Simulation summary

Crystal, Space group, Case, experimental value, Functional, Mean atomic volume [Å3/atom]
wurtzite AlN, No. 186, -, volume = 10.43 Å³/atom (diffraction), DFT-r2SCAN, 10
Cd1 Ge1 O4 Zn1, No. 74, "(010) biaxial strain, ε = +0.5%", -, MACE-MPA-0 (machine-learned potential), 12
intermetallic Y₂RhZn, No. 123, -, -, WC, 20
tungsten molybdenum nitride WMo₂N₃, No. 12, "(001) biaxial strain, ε = +3%", -, DFT-PBEsol, 10
Pb3Zr2O7, I4/mmm, -, -, DFT-PBEsol, 15
niobium molybdenum carbide Nb₃Mo₃C₄, No. 99, at 5 gigapascals, -, DFT-PBEsol, 12
BaFe2PbO6, P4/mmm, -1.6% biaxial strain in the (001) plane, -, MACE-MPA-0 (machine-learned potential), 13
manganese nickel oxide MnNiO₂, No. 123, -, -, DFT-PBE, 10
barium strontium hafnium oxide BaSrHf₂O₆, No. 123, at 7.5 gigapascals, -, DFT-PBEsol, 14
indium gallium aluminum phosphide InGa₂Al₂P₅, No. 44, "(010) biaxial strain, ε = -3.6%", -, PET-OMat-S (machine-learned potential), 21
CuC2N2S2, P-1, +2% biaxial strain in the (010) plane, "unstrained CuC2N2S2 (P-1): volume = 17.25 Å³/atom (300 K, diffraction)", vdW-DF-cx, 17
Al4 As1 N3, No. 8, -, -, DFT-PBEsol, 13
In4Cl3Br, P4/mmm, at 4.5 GPa, -, DFT-PBEsol, 24
C1 Na4 O6 Zr1, No. 5, -, -, DFT-PBE, 15
ordered Mg₀.₅Zn₀.₅Se, No. 31, -, -, WC, 25
Cd1 Ge1 N2, No. 156, at 3 gigapascals, -, DFT-PBEsol, 13
Cr5Te8, P-3m1, -, -, PET-OMat-S (machine-learned potential), 25
Bi1 K2 O6 Sb1, No. 146, "(101̄0) biaxial strain, ε = -1.5%", -, DFT-PBEsol, 16
platinum palladium selenide PtPdSe₄, No. 14, [010] axis strained uniaxially by +3%, -, rev-vdW-DF2, 23
Gd2SbO2, I4/mmm, -, -, DFT-PBEsol, 20
ordered Si₀.₅Ge₀.₅, No. 25, -, -, Tersoff (force field), 21
lithium tantalum oxide LiTaO₃, No. 167, "(0001) biaxial strain, ε = +4.5%", unstrained LiTaO3 (R3c): volume = 10.56 Å³/atom (diffraction), PET-OMat-S+D3(BJ) (machine-learned potential), 11
Bi1 Ge1 S4 Sb1, No. 119, -, -, DFT-PBEsol, 23
As1 Bi1 Mn1 Ti1, No. 156, -, -, DFT-PBE, 20